Relaxed structures from a DFT study of interstitial Ta in ZrO2 (P21/c)

They can include metastable forms and reference structures, such as a clean host or a free molecule. Learned potentials proposed many of the starting structures, and made any amorphous part.

A periodic cell (O48TaZr24, charge -1), relaxed in r2SCAN with forces of up to 0.45 eV/Å left:
73
Lattice="6.0144 -5.2253 -5.2696 6.0144 5.2253 -5.2696 3.4302 0 10.5104" pbc="T T T"
O 8.511 0.916 -7.075
Zr 10.256 -0.179 -6.777
Zr 7.336 -2.844 -6.335
Zr 7.35 2.425 -6.336
O 9.059 -1.699 -6.08
O 10.95 1.27 -5.363
O 6.25 -1.227 -5.245
O 11.464 -1.209 -5.177
O 6.118 3.904 -5.138
O 8.146 1.781 -4.498
O 7.961 -3.248 -4.274
Zr 9.853 -2.262 -4.193
Zr 6.991 0.247 -3.837
Zr 6.737 -5.047 -3.689
Zr 12.108 0.235 -3.747
O 8.764 -0.697 -3.507
O 5.438 1.349 -2.84
O 5.201 -3.831 -2.696
O 6.018 -1.409 -2.688
O 10.565 1.325 -2.721
O 11.005 -1.417 -2.529
O 5.728 3.844 -2.484
O 7.61 -4.476 -1.788
O 7.676 0.847 -1.826
O 12.864 0.869 -1.825
Zr 4.489 -0.241 -1.745
O 2.68 0.904 -1.704
Zr 9.412 -0.207 -1.545
Zr 14.578 -0.231 -1.532
Zr 6.529 -2.855 -1.169
Zr 6.493 2.38 -1.112
O 8.333 -1.824 -0.904
O 8.227 3.434 -0.806
O 3.058 -1.569 -0.738
O 4.873 1.336 -0.194
O 5.679 -1.347 -0.054
O 10.047 1.259 -0.117
O 10.575 -1.262 0.107
Ta 3.112 0.27 0.414
O 7.296 -3.524 0.795
O 7.188 1.73 0.807
O 12.381 1.742 0.794
Zr 3.951 -2.364 1.06
Zr 8.995 -2.399 1.074
Zr 8.932 2.789 1.102
Zr 5.953 0.131 1.451
Zr 11.204 0.23 1.516
O 7.784 -0.913 1.772
O 12.925 -0.849 1.795
O 7.816 4.334 1.826
O 2.462 -1.037 1.885
O 4.202 1.191 2.277
O 9.698 -3.917 2.515
O 9.608 1.34 2.495
O 10.109 -1.362 2.71
O 4.966 -1.368 2.771
O 10.164 3.885 2.753
O 6.707 0.862 3.393
Zr 8.509 -0.22 3.668
Zr 3.349 -0.267 3.752
Zr 5.631 -2.857 4.162
Zr 5.636 2.389 4.164
O 7.333 -1.723 4.41
O 7.311 3.471 4.436
O 9.09 -3.927 5.121
O 4.065 1.234 5.106
O 9.199 1.277 5.081
O 4.515 -1.285 5.4
O 6.354 1.714 6.096
Zr 8.16 -2.414 6.293
Zr 8.062 2.823 6.365
Zr 5.198 0.162 6.784
O 6.945 -0.9 7.024

A periodic cell (O48TaZr24, atomic moments summing to 0.8 μB), relaxed in r2SCAN with forces of up to 0.52 eV/Å left:
73
Lattice="6.0144 -5.2253 -5.2696 6.0144 5.2253 -5.2696 3.4302 0 10.5104" pbc="T T T"
O 8.522 0.925 -7.088
Zr 10.249 -0.183 -6.777
Zr 7.327 -2.789 -6.37
Zr 7.343 2.408 -6.346
O 9.057 -1.7 -6.086
O 10.95 1.268 -5.37
O 6.252 -1.222 -5.245
O 11.451 -1.218 -5.175
O 6.168 3.934 -5.142
O 8.157 1.759 -4.511
O 7.975 -3.262 -4.309
Zr 9.851 -2.275 -4.184
Zr 6.995 0.246 -3.83
Zr 12.114 0.224 -3.752
Zr 6.743 -5.042 -3.65
O 8.755 -0.716 -3.502
O 5.422 1.348 -2.83
O 5.225 -3.834 -2.705
O 5.988 -1.407 -2.686
O 10.565 1.31 -2.724
O 11.001 -1.427 -2.527
O 5.742 3.857 -2.487
O 7.623 -4.469 -1.789
O 7.67 0.847 -1.829
O 12.869 0.871 -1.829
Zr 4.484 -0.239 -1.747
O 2.62 0.873 -1.662
Zr 9.411 -0.208 -1.542
Zr 14.57 -0.226 -1.537
Zr 6.536 -2.852 -1.159
Zr 6.496 2.382 -1.104
O 8.322 -1.819 -0.9
O 8.223 3.441 -0.805
O 3.06 -1.562 -0.716
O 4.856 1.337 -0.192
O 5.64 -1.347 -0.06
O 10.053 1.262 -0.12
O 10.572 -1.261 0.108
Ta 3.098 0.228 0.409
O 7.289 -3.522 0.792
O 7.185 1.728 0.803
O 12.397 1.738 0.784
Zr 3.951 -2.398 1.077
Zr 8.984 -2.391 1.072
Zr 8.934 2.789 1.1
Zr 5.95 0.137 1.45
Zr 11.208 0.234 1.508
O 7.775 -0.905 1.773
O 12.929 -0.85 1.795
O 7.816 4.333 1.827
O 2.474 -1.06 1.887
O 4.191 1.172 2.27
O 9.695 -3.898 2.509
O 9.61 1.343 2.496
O 10.105 -1.342 2.707
O 4.965 -1.378 2.765
O 10.155 3.886 2.755
O 6.694 0.864 3.394
Zr 8.496 -0.205 3.664
Zr 3.365 -0.268 3.761
Zr 5.632 -2.858 4.157
Zr 5.642 2.398 4.181
O 7.341 -1.726 4.408
O 7.328 3.476 4.443
O 9.157 -3.932 5.117
O 4.072 1.236 5.109
O 9.2 1.289 5.083
O 4.52 -1.285 5.4
O 6.361 1.724 6.116
Zr 8.15 -2.409 6.282
Zr 8.08 2.835 6.36
Zr 5.187 0.168 6.785
O 6.942 -0.898 7.03

A periodic cell (O48TaZr24, charge +3), relaxed in r2SCAN with forces of up to 0.85 eV/Å left:
73
Lattice="6.0144 -5.2253 -5.2696 6.0144 5.2253 -5.2696 3.4302 0 10.5104" pbc="T T T"
O 8.52 0.885 -7.157
Zr 10.208 -0.231 -6.855
O 9.087 -1.75 -6.13
O 11.486 -1.257 -5.252
O 10.751 1.161 -5.312
O 6.185 3.864 -5.23
O 6.488 -1.541 -4.818
O 8.197 -3.603 -4.49
O 8.03 1.776 -4.504
Zr 10.041 -2.4 -4.355
Zr 9.745 2.825 -4.138
Zr 6.84 0.357 -3.792
Zr 12.041 0.183 -3.707
O 8.662 -0.91 -3.491
Ta 7.437 -2.445 -2.968
O 5.465 -3.741 -2.78
O 5.309 1.393 -2.803
O 10.453 1.357 -2.733
O 10.96 -1.324 -2.59
O 5.786 3.917 -2.588
O 5.849 -1.251 -2.474
O 7.694 -4.217 -1.952
O 2.486 0.884 -1.851
O 7.688 0.905 -1.906
O 12.786 0.857 -1.823
Zr 4.175 -0.203 -1.561
Zr 9.411 -0.159 -1.551
Zr 14.517 -0.244 -1.587
Zr 6.528 2.425 -1.192
O 8.147 -1.82 -1.093
O 3.037 -1.75 -0.852
O 8.215 3.535 -0.871
Zr 6.228 -2.836 -0.82
O 4.936 1.286 -0.204
O 10.045 1.285 -0.156
O 10.45 -1.275 0.053
O 5.269 -1.237 0.142
O 7.212 1.77 0.743
O 12.34 1.739 0.753
O 7.196 -3.485 0.875
Zr 8.951 2.853 1.044
Zr 8.962 -2.444 1.071
Zr 0.834 0.064 1.44
Zr 6.034 0.24 1.457
Zr 11.155 0.215 1.468
O 7.778 -0.846 1.648
O 12.902 -0.862 1.733
O 2.567 -0.917 1.818
O 7.766 4.356 1.774
O 4.446 1.383 2.439
O 9.598 1.352 2.446
O 9.607 -3.874 2.46
O 4.942 -1.32 2.719
O 10.069 -1.343 2.747
O 10.103 3.886 2.678
O 6.75 0.873 3.357
Zr 8.451 -0.165 3.577
Zr 3.386 -0.202 3.684
Zr 10.739 -2.857 4.086
Zr 5.604 -2.812 4.105
Zr 5.568 2.404 4.102
Zr 10.753 2.392 4.065
O 7.449 -1.755 4.385
O 7.295 3.462 4.378
O 9.216 -4.024 5.091
O 9.169 1.147 5.063
O 3.984 1.277 5.101
O 4.538 -1.259 5.324
O 6.313 1.729 6.005
Zr 7.984 -2.408 6.302
Zr 8.01 2.821 6.29
Zr 5.151 0.205 6.734
O 6.92 -0.855 7.036

A periodic cell (O48TaZr24, charge +1), relaxed in r2SCAN with forces of up to 0.21 eV/Å left:
73
Lattice="6.0144 -5.2253 -5.2696 6.0144 5.2253 -5.2696 3.4302 0 10.5104" pbc="T T T"
O 8.527 0.929 -7.094
Zr 10.245 -0.186 -6.782
Zr 7.332 -2.782 -6.373
Zr 7.336 2.402 -6.357
O 9.058 -1.699 -6.086
O 10.947 1.269 -5.371
O 6.254 -1.228 -5.242
O 11.446 -1.219 -5.175
O 6.208 3.956 -5.141
O 8.156 1.732 -4.513
O 8.008 -3.274 -4.321
Zr 9.852 -2.274 -4.177
Zr 9.942 2.733 -4.161
Zr 6.992 0.229 -3.827
Zr 6.754 -5.007 -3.653
Zr 12.128 0.204 -3.747
O 8.748 -0.729 -3.491
O 5.423 1.354 -2.827
O 5.242 -3.831 -2.707
O 5.973 -1.408 -2.677
O 10.56 1.284 -2.722
O 10.999 -1.44 -2.521
O 5.765 3.876 -2.499
O 7.628 -4.449 -1.797
Zr 4.473 -0.231 -1.793
O 7.658 0.843 -1.82
O 12.871 0.866 -1.829
O 2.614 0.848 -1.648
Zr 9.406 -0.214 -1.534
Zr 14.579 -0.22 -1.538
Zr 6.532 -2.842 -1.14
Zr 6.501 2.399 -1.108
O 8.29 -1.801 -0.876
O 8.224 3.45 -0.815
O 3.064 -1.58 -0.701
O 4.836 1.343 -0.19
O 10.054 1.265 -0.122
O 5.52 -1.312 -0.046
O 10.562 -1.261 0.111
Ta 3.096 0.169 0.398
O 7.27 -3.505 0.801
O 7.183 1.739 0.798
O 12.398 1.738 0.78
Zr 8.981 -2.39 1.084
Zr 8.949 2.794 1.094
Zr 5.981 0.163 1.46
Zr 11.208 0.235 1.509
O 7.769 -0.888 1.769
O 12.936 -0.847 1.793
O 7.827 4.337 1.821
O 2.508 -1.078 1.87
O 4.185 1.151 2.254
O 9.701 -3.892 2.51
O 9.608 1.348 2.496
O 4.952 -1.396 2.741
O 10.099 -1.336 2.711
O 10.16 3.886 2.746
O 6.679 0.861 3.398
Zr 8.496 -0.2 3.67
Zr 3.378 -0.258 3.765
Zr 5.64 -2.859 4.154
Zr 5.655 2.413 4.203
O 7.346 -1.73 4.399
O 7.354 3.475 4.445
O 9.174 -3.93 5.125
O 4.069 1.248 5.109
O 9.201 1.293 5.087
O 4.524 -1.279 5.387
O 6.367 1.737 6.131
Zr 8.142 -2.41 6.276
Zr 8.095 2.845 6.358
Zr 5.181 0.175 6.774
O 6.938 -0.893 7.011

A periodic cell (O96TaZr48, charge -1), relaxed in r2SCAN with forces of up to 0.23 eV/Å left:
145
Lattice="-4.2916 10.4506 -5.2504 -4.2916 -10.4506 -5.2504 -6.8758 0 10.5295" pbc="T T T"
Zr -7.871 0.196 -8.934
O -8.861 -1.388 -7.754
O -6.907 -4.349 -7.077
O -7.014 0.805 -7.007
Zr -10.372 -0.202 -6.769
Zr -8.107 -2.839 -6.379
Zr -8.105 2.409 -6.379
O -6.379 -1.772 -6.065
O -6.344 3.48 -6.119
O -4.653 -9.146 -5.359
O -4.529 -3.943 -5.365
O -9.668 1.265 -5.37
O -4.508 1.285 -5.43
O -4.518 6.504 -5.371
O -9.191 -1.262 -5.201
O -7.331 1.784 -4.454
O -7.373 -3.475 -4.426
O -7.394 6.97 -4.428
Zr -5.616 -7.611 -4.158
Zr -10.721 -2.437 -4.208
Zr -5.619 -2.406 -4.153
Zr -5.595 2.85 -4.176
Zr -5.676 8.037 -4.145
Zr -8.471 0.217 -3.807
Zr -8.527 -5.038 -3.74
Zr -3.392 -4.983 -3.726
Zr -3.379 0.218 -3.738
Zr -8.55 5.434 -3.732
Zr -3.345 5.468 -3.748
O -6.79 -6.086 -3.459
O -11.931 -0.919 -3.483
O -6.735 -0.823 -3.506
O -6.793 4.366 -3.476
O -10.117 -3.928 -2.763
O -10.019 1.363 -2.813
O -4.947 1.352 -2.774
O -4.948 6.547 -2.759
O -5.1 -9.033 -2.68
O -4.973 -3.876 -2.736
O -9.463 -1.447 -2.669
O -4.45 -6.537 -2.528
O -4.463 -1.343 -2.523
O -9.622 3.886 -2.527
O -4.472 3.88 -2.524
O -7.779 -4.433 -1.821
O -2.652 -4.354 -1.78
O -7.775 0.843 -1.834
O -2.642 0.868 -1.81
O -7.786 6.093 -1.816
Zr -10.964 -0.238 -1.734
O -12.784 0.89 -1.684
Zr -6.047 5.001 -1.551
Zr -6.045 -5.456 -1.529
Zr -6.047 -0.223 -1.538
Zr -8.94 -2.874 -1.148
Zr -3.843 -2.823 -1.103
Zr -8.95 2.39 -1.11
Zr -3.813 2.399 -1.108
Zr -8.976 7.631 -1.113
O -7.146 -1.819 -0.887
O -7.234 -6.998 -0.824
O -2.129 -1.749 -0.842
O -7.227 3.475 -0.841
O -2.096 3.501 -0.837
O -7.235 8.689 -0.844
O -12.404 -1.569 -0.709
O -10.586 1.349 -0.179
O -10.517 -3.994 -0.107
O -5.397 -3.986 -0.111
O -5.409 1.266 -0.129
O -5.381 6.484 -0.144
O -9.783 -1.345 -0.038
O -10.049 -6.514 0.135
O -4.9 -6.505 0.097
O -4.905 -1.262 0.125
O -4.927 3.953 0.107
O -10.012 4.05 0.09
Ta -12.353 0.29 0.439
O -13.322 -3.493 0.806
O -8.188 -3.528 0.804
O -8.253 1.739 0.793
O -3.105 1.776 0.83
O -8.194 6.953 0.791
O -8.212 -8.723 0.853
O -13.504 1.994 1.026
Zr -6.472 -7.62 1.085
Zr -11.513 -2.375 1.077
Zr -6.499 -2.392 1.092
Zr -6.523 2.817 1.093
Zr -11.626 2.991 1.094
Zr -9.38 -5.019 1.541
Zr -9.501 0.147 1.458
Zr -4.265 0.232 1.518
Zr -9.378 5.493 1.536
O -7.65 -6.105 1.817
O -7.695 -0.909 1.815
O -2.528 -0.831 1.783
O -7.684 4.344 1.827
O -12.761 4.526 1.809
O -12.998 -1.021 1.907
O -11.245 1.211 2.291
O -5.816 -3.875 2.514
O -5.865 1.345 2.509
O -10.947 6.597 2.545
O -10.927 -3.905 2.551
O -5.366 -1.334 2.749
O -5.345 3.861 2.743
O -10.479 -6.601 2.766
O -10.489 -1.357 2.774
O -10.476 3.849 2.759
O -10.452 9.127 2.774
O -8.739 0.885 3.405
O -8.603 6.163 3.447
O -8.611 -4.331 3.458
O -3.556 0.841 3.471
Zr -12.046 -5.442 3.74
Zr -6.889 -5.422 3.723
Zr -6.959 -0.209 3.706
Zr -6.9 5.01 3.734
Zr -12.116 -0.24 3.765
Zr -12.067 5.044 3.753
Zr -9.842 -8.074 4.231
Zr -9.829 -2.831 4.167
Zr -9.788 2.42 4.185
Zr -4.697 2.386 4.16
Zr -9.816 7.656 4.212
O -8.102 -6.924 4.451
O -8.105 -1.714 4.46
O -8.088 3.495 4.472
O -6.264 -3.907 5.149
O -6.269 1.264 5.157
O -10.926 -6.459 5.372
O -10.939 -1.254 5.382
O -5.761 -1.246 5.385
O -10.903 3.979 5.381
O -11.054 9.132 5.395
O -9.099 -3.424 6.11
O -9.066 1.751 6.097
Zr -7.339 -2.376 6.377
Zr -7.311 2.819 6.398
Zr -5.088 0.193 6.801
O -8.503 -0.841 7.082
O -8.502 4.348 7.075
O -6.622 1.321 7.818
Zr -7.776 -0.222 9.022

A periodic cell (O96TaZr48, atomic moments summing to 0.8 μB), relaxed in r2SCAN:
145
Lattice="-4.2916 10.4506 -5.2504 -4.2916 -10.4506 -5.2504 -6.8758 0 10.5295" pbc="T T T"
Zr -7.868 0.2 -8.882
O -8.848 -1.369 -7.745
O -6.905 -4.346 -7.069
O -6.998 0.812 -7.003
Zr -10.381 -0.204 -6.753
Zr -8.104 -2.836 -6.364
Zr -8.101 2.417 -6.363
O -6.378 -1.765 -6.052
O -6.342 3.479 -6.109
O -4.584 -9.159 -5.358
O -4.525 -3.945 -5.357
O -9.664 1.266 -5.364
O -4.505 1.283 -5.421
O -4.51 6.509 -5.368
O -9.191 -1.263 -5.187
O -7.368 -3.478 -4.419
O -7.329 1.785 -4.441
O -7.378 6.976 -4.421
Zr -5.622 -7.608 -4.158
Zr -10.725 -2.44 -4.198
Zr -5.59 2.85 -4.166
Zr -5.614 -2.407 -4.143
Zr -5.66 8.047 -4.145
Zr -8.463 0.218 -3.799
Zr -8.524 -5.04 -3.735
Zr -3.388 -4.984 -3.719
Zr -3.375 0.218 -3.732
Zr -8.539 5.437 -3.728
Zr -3.347 5.463 -3.738
O -6.785 -6.091 -3.452
O -11.936 -0.915 -3.462
O -6.736 -0.827 -3.493
O -6.785 4.37 -3.47
O -10.107 -3.926 -2.754
O -10.038 1.349 -2.798
O -4.943 1.353 -2.762
O -4.942 6.56 -2.752
O -5.078 -9.039 -2.682
O -4.967 -3.878 -2.727
O -9.483 -1.44 -2.651
O -4.45 -6.544 -2.524
O -4.458 -1.342 -2.514
O -9.616 3.881 -2.524
O -4.466 3.884 -2.517
O -7.773 -4.436 -1.813
O -2.645 -4.355 -1.776
O -7.781 0.839 -1.824
O -2.633 0.87 -1.803
O -7.785 6.093 -1.809
Zr -10.965 -0.242 -1.725
O -12.842 0.858 -1.628
Zr -6.039 -5.456 -1.52
Zr -6.042 -0.22 -1.529
Zr -6.046 5.004 -1.543
Zr -8.921 -2.875 -1.141
Zr -3.836 -2.825 -1.095
Zr -8.946 2.393 -1.102
Zr -3.813 2.4 -1.103
Zr -8.976 7.629 -1.106
O -7.146 -1.815 -0.878
O -7.23 -7 -0.815
O -2.107 -1.748 -0.83
O -7.225 3.473 -0.837
O -2.086 3.494 -0.83
O -7.235 8.69 -0.831
O -12.4 -1.561 -0.679
O -10.597 1.342 -0.17
O -10.51 -3.989 -0.103
O -5.386 -3.982 -0.104
O -5.402 1.267 -0.12
O -5.379 6.485 -0.134
O -9.814 -1.351 -0.036
O -10.045 -6.51 0.139
O -4.895 -6.503 0.102
O -4.899 -1.262 0.13
O -4.922 3.95 0.112
O -10.017 4.04 0.096
Ta -12.369 0.244 0.44
O -13.306 -3.513 0.801
O -8.183 -3.523 0.808
O -8.258 1.74 0.799
O -3.089 1.767 0.83
O -8.193 6.954 0.797
O -8.217 -8.724 0.876
O -13.483 1.976 0.995
Zr -6.471 -7.622 1.091
Zr -11.509 -2.405 1.102
Zr -6.492 -2.39 1.101
Zr -6.519 2.815 1.1
Zr -11.622 2.978 1.103
Zr -9.368 -5.018 1.543
Zr -9.499 0.149 1.464
Zr -4.262 0.23 1.525
Zr -9.373 5.486 1.537
O -7.644 -6.103 1.819
O -7.694 -0.905 1.815
O -2.521 -0.834 1.793
O -7.677 4.344 1.831
O -12.763 4.508 1.815
O -12.984 -1.046 1.92
O -11.248 1.195 2.296
O -5.811 -3.875 2.519
O -5.859 1.345 2.515
O -10.923 -3.91 2.558
O -10.942 6.587 2.55
O -5.34 3.86 2.748
O -10.473 -6.585 2.769
O -10.486 -1.366 2.778
O -5.364 -1.333 2.755
O -10.476 3.84 2.761
O -10.458 9.12 2.785
O -8.743 0.882 3.407
O -8.593 6.165 3.445
O -8.606 -4.335 3.462
O -3.551 0.845 3.477
Zr -12.053 -5.433 3.746
Zr -6.881 -5.422 3.726
Zr -6.959 -0.207 3.709
Zr -6.891 5.009 3.737
Zr -12.097 -0.244 3.783
Zr -12.065 5.038 3.756
Zr -9.848 -8.024 4.203
Zr -9.819 -2.836 4.178
Zr -9.785 2.42 4.193
Zr -4.695 2.387 4.17
Zr -9.817 7.629 4.212
O -8.096 -6.933 4.445
O -8.099 -1.717 4.466
O -8.085 3.498 4.476
O -6.259 -3.912 5.154
O -6.269 1.263 5.16
O -10.922 -6.464 5.373
O -10.931 -1.257 5.391
O -5.76 -1.247 5.393
O -10.902 3.982 5.386
O -11 9.156 5.401
O -9.091 -3.432 6.117
O -9.063 1.753 6.101
Zr -7.337 -2.38 6.383
Zr -7.314 2.825 6.396
Zr -5.101 0.189 6.804
O -8.499 -0.841 7.087
O -8.503 4.348 7.086
O -6.62 1.336 7.816
Zr -7.78 -0.222 9.025

A periodic cell (O48TaZr24, net moment 1 μB), relaxed in HSE06 with forces of up to 0.23 eV/Å left:
73
Lattice="6.0144 -5.2253 -5.2696 6.0144 5.2253 -5.2696 3.4302 0 10.5104" pbc="T T T"
O 8.53 0.943 -7.107
Zr 10.244 -0.18 -6.778
Zr 7.325 -2.783 -6.366
Zr 7.343 2.406 -6.344
O 9.05 -1.687 -6.076
O 10.964 1.265 -5.376
O 6.242 -1.225 -5.24
O 11.432 -1.22 -5.163
O 6.158 3.936 -5.131
O 8.154 1.748 -4.527
O 7.989 -3.27 -4.327
Zr 9.845 -2.27 -4.181
Zr 6.992 0.249 -3.827
Zr 12.121 0.225 -3.752
Zr 6.742 -5.044 -3.639
O 8.74 -0.733 -3.486
O 5.426 1.345 -2.833
O 5.239 -3.837 -2.712
O 5.974 -1.405 -2.683
O 10.58 1.306 -2.729
O 10.984 -1.433 -2.518
O 5.734 3.857 -2.479
O 7.636 -4.456 -1.803
O 7.678 0.862 -1.842
O 12.881 0.882 -1.845
Zr 4.484 -0.241 -1.744
O 2.608 0.865 -1.646
Zr 9.41 -0.208 -1.544
Zr 14.568 -0.225 -1.536
Zr 6.537 -2.852 -1.159
Zr 6.499 2.379 -1.099
O 8.314 -1.806 -0.886
O 8.21 3.459 -0.795
O 3.063 -1.555 -0.708
O 4.855 1.335 -0.196
O 5.655 -1.363 -0.06
O 10.065 1.265 -0.129
O 10.56 -1.261 0.117
Ta 3.102 0.234 0.408
O 7.303 -3.537 0.779
O 7.193 1.715 0.781
O 12.407 1.724 0.767
Zr 3.955 -2.394 1.068
Zr 8.98 -2.39 1.07
Zr 8.926 2.791 1.095
Zr 5.944 0.127 1.444
Zr 11.209 0.236 1.51
O 7.77 -0.92 1.79
O 12.916 -0.862 1.811
O 7.806 4.318 1.845
O 2.484 -1.052 1.877
O 4.201 1.169 2.253
O 9.711 -3.893 2.5
O 9.617 1.344 2.486
O 10.095 -1.34 2.717
O 4.963 -1.381 2.767
O 10.142 3.889 2.765
O 6.7 0.882 3.38
Zr 8.489 -0.203 3.659
Zr 3.367 -0.268 3.751
Zr 5.639 -2.862 4.157
Zr 5.649 2.399 4.191
O 7.335 -1.716 4.423
O 7.319 3.49 4.464
O 9.173 -3.928 5.111
O 4.086 1.235 5.097
O 9.207 1.293 5.078
O 4.506 -1.285 5.404
O 6.371 1.71 6.11
Zr 8.146 -2.406 6.281
Zr 8.076 2.838 6.362
Zr 5.188 0.166 6.789
O 6.933 -0.908 7.045

A periodic cell (O48TaZr24, charge -1), relaxed in HSE06 with forces of up to 0.22 eV/Å left:
73
Lattice="6.0144 -5.2253 -5.2696 6.0144 5.2253 -5.2696 3.4302 0 10.5104" pbc="T T T"
O 8.519 0.931 -7.093
Zr 10.252 -0.178 -6.781
Zr 7.341 -2.84 -6.33
Zr 7.351 2.425 -6.334
O 9.053 -1.685 -6.068
O 10.966 1.265 -5.371
O 6.24 -1.232 -5.239
O 11.445 -1.21 -5.163
O 6.103 3.905 -5.133
O 8.142 1.767 -4.513
O 7.979 -3.25 -4.292
Zr 9.848 -2.254 -4.188
Zr 6.987 0.246 -3.834
Zr 6.745 -5.051 -3.687
Zr 12.119 0.236 -3.747
O 8.752 -0.711 -3.491
O 5.445 1.346 -2.846
O 5.215 -3.832 -2.702
O 5.999 -1.408 -2.685
O 10.582 1.319 -2.725
O 10.987 -1.42 -2.52
O 5.719 3.841 -2.475
O 7.624 -4.461 -1.801
O 7.683 0.862 -1.839
O 12.877 0.881 -1.841
Zr 4.482 -0.238 -1.74
O 2.675 0.902 -1.696
Zr 9.408 -0.206 -1.544
Zr 14.574 -0.229 -1.532
Zr 6.53 -2.854 -1.169
Zr 6.494 2.377 -1.109
O 8.325 -1.81 -0.89
O 8.213 3.453 -0.797
O 3.059 -1.569 -0.731
O 4.871 1.341 -0.198
O 10.059 1.262 -0.127
O 5.686 -1.362 -0.047
O 10.562 -1.263 0.118
Ta 3.12 0.274 0.417
O 7.309 -3.539 0.783
O 7.197 1.717 0.784
O 12.389 1.727 0.777
Zr 3.953 -2.365 1.052
Zr 8.989 -2.397 1.073
Zr 8.924 2.789 1.096
Zr 5.951 0.124 1.446
Zr 11.205 0.232 1.519
O 7.779 -0.927 1.79
O 12.91 -0.863 1.811
O 7.806 4.318 1.846
O 2.474 -1.033 1.878
O 4.214 1.191 2.26
O 9.712 -3.916 2.511
O 9.614 1.34 2.484
O 10.097 -1.363 2.719
O 4.964 -1.37 2.772
O 10.147 3.886 2.763
O 6.712 0.877 3.379
Zr 3.349 -0.264 3.743
Zr 8.504 -0.22 3.664
Zr 5.637 -2.858 4.162
Zr 5.643 2.389 4.172
O 7.328 -1.714 4.424
O 7.297 3.487 4.455
O 9.106 -3.919 5.114
O 4.08 1.234 5.098
O 9.207 1.278 5.075
O 4.501 -1.285 5.405
O 6.363 1.701 6.088
Zr 8.155 -2.414 6.295
Zr 8.06 2.826 6.367
Zr 5.198 0.161 6.79
O 6.933 -0.912 7.037

A periodic cell (O48TaZr24, net moment 1 μB), relaxed in DD-RSH-CAM with forces of up to 0.22 eV/Å left:
73
Lattice="6.0144 -5.2253 -5.2696 6.0144 5.2253 -5.2696 3.4302 0 10.5104" pbc="T T T"
O 8.542 0.962 -7.13
Zr 10.238 -0.181 -6.776
Zr 7.329 -2.777 -6.366
Zr 7.353 2.407 -6.346
O 9.04 -1.663 -6.055
O 10.979 1.266 -5.386
O 6.228 -1.227 -5.232
O 11.416 -1.224 -5.148
O 6.144 3.937 -5.12
O 8.168 1.73 -4.545
O 7.995 -3.271 -4.349
Zr 9.836 -2.268 -4.175
Zr 6.995 0.25 -3.827
Zr 12.132 0.226 -3.757
Zr 6.753 -5.042 -3.64
O 8.723 -0.753 -3.46
O 5.434 1.343 -2.842
O 5.251 -3.843 -2.721
O 5.963 -1.404 -2.679
O 10.6 1.299 -2.743
O 10.962 -1.437 -2.503
O 5.727 3.863 -2.472
O 7.696 0.893 -1.87
O 12.904 0.907 -1.873
O 7.651 -4.437 -1.829
Zr 4.475 -0.244 -1.753
O 2.611 0.873 -1.647
Zr 9.405 -0.209 -1.542
Zr 14.567 -0.227 -1.533
Zr 6.539 -2.848 -1.16
Zr 6.501 2.372 -1.097
O 8.298 -1.777 -0.858
O 8.19 3.485 -0.775
O 3.064 -1.551 -0.694
O 4.863 1.33 -0.206
O 10.082 1.267 -0.142
O 5.647 -1.375 -0.046
O 10.546 -1.261 0.132
Ta 3.096 0.235 0.41
O 12.424 1.697 0.74
O 7.321 -3.563 0.753
O 7.209 1.691 0.753
Zr 3.954 -2.397 1.065
Zr 8.973 -2.385 1.073
Zr 8.922 2.79 1.093
Zr 5.946 0.126 1.445
Zr 11.216 0.238 1.509
O 7.752 -0.944 1.818
O 12.902 -0.886 1.839
O 2.485 -1.06 1.888
O 7.788 4.287 1.873
O 4.202 1.157 2.235
O 9.729 -3.893 2.486
O 9.631 1.342 2.474
O 10.077 -1.334 2.73
O 4.946 -1.383 2.777
O 10.128 3.892 2.776
O 6.71 0.905 3.36
Zr 8.482 -0.205 3.661
Zr 3.361 -0.265 3.755
Zr 5.647 -2.866 4.151
Zr 5.659 2.4 4.195
O 7.317 -1.692 4.447
O 7.304 3.519 4.496
O 9.184 -3.923 5.099
O 4.105 1.238 5.082
O 9.226 1.295 5.064
O 4.487 -1.286 5.417
O 6.388 1.691 6.095
Zr 8.144 -2.405 6.282
Zr 8.073 2.841 6.366
Zr 5.192 0.164 6.786
O 6.917 -0.928 7.06
